Computed values

Q: What does HSE give for N3Nb2Ti (P6_3/mmc)?
A: The density of states within about 0.4 eV of the Fermi energy is 0.268 states/eV per atom.

Q: What does PBEsol+SOC give for BaIrSiO6 (P312)?
A: The total magnetic moment per atom is 0.12 μB per atom.

Q: What does HSE give for MgLaAg2 (R-3m)?
A: The wavenumber of the lowest-lying optical phonon at the Brillouin zone centre (negative if imaginary) is 83.34 cm⁻¹.

Q: What does GGA-PBEsol give for SrLaSi2 (Cmcm)?
A: The heat of formation is -0.66 eV/atom.

Task: estimate the SCAN0 result for BaF2 (P63/mmc).
Answer: calculated E_gap 9.23 eV
When BaF2 (Fm-3m) is measured, the band gap is 10.6 eV (probably a direct gap, at 298 K, by two-photon absorption).

Q: What does r2SCAN+SOC give for CuPPtS2 (Cmc2_1)?
A: The heat of formation is -0.56 eV/atom.

Q: What does r²SCAN give for BaCaMgTe3 (Cmcm)?
A: The lattice parameter a is 4.623 Å, the lattice constant b is 15.33 Å, the lattice parameter c is 11.85 Å, the ρ_calc is 4.625 g/cm³ and the mean nearest-neighbour distance is 2.973 Å.

Q: What does r²SCAN give for AlBP2 (P3m1) (at 3 GPa)?
A: The calculated minimum direct band gap is 1.671 eV.

Q: What does Stillinger-Weber (force field) give for Cd3S4Te2Zn3 (P3m1)?
A: The bulk elastic modulus is 76 GPa.

Task: estimate the MGGAC result for B4CoFe4Ni (C2/m).
Answer: density of states within about 0.4 eV of the Fermi energy 0.516 states/eV per atom, spin polarization near EF -46.38 % and highest spin moment of any atom 2.591 μ_B

Q: What does PBEsol+DMFT give for SiTiZr (Fmmm)?
A: The max. long-lived d moment (PM state) is 0.152 μ_B, the maximum instantaneous local moment of a d shell is 1.630 μ_B and the quasi-particle mass in units of the bare band mass is 1.131.

Task: estimate the r²SCAN result for NiAs-type ScTe ((11-20) biaxial strain, ε = +1%).
Answer: wavenumber of the lowest-lying optical phonon at the Brillouin zone centre (negative if imaginary) 116.2 cm⁻¹

Task: estimate the AFQMC result for AgI (Fm-3m).
Answer: cohesive energy 2.453 eV/atom
Experimentally, AgI (phase not stated) has a cohesive energy of 108.3 kcal/mol (experimental atomization energy per formula unit).

Task: estimate the MACE-MPA-0 (machine-learned potential) result for ScAl2Ga2N5 (R3m).
Answer: wavenumber of the lowest-lying optical phonon at the Brillouin zone centre (negative if imaginary) 61.72 cm⁻¹

Q: What does GGA-PBEsol give for Mg6OS3Se2 (P1)?
A: The heat of formation is -1.50 eV/atom.

Task: estimate the r²SCAN result for Mo2P4TaZr (Amm2).
Answer: room-temperature resistivity 32.6 μΩ·cm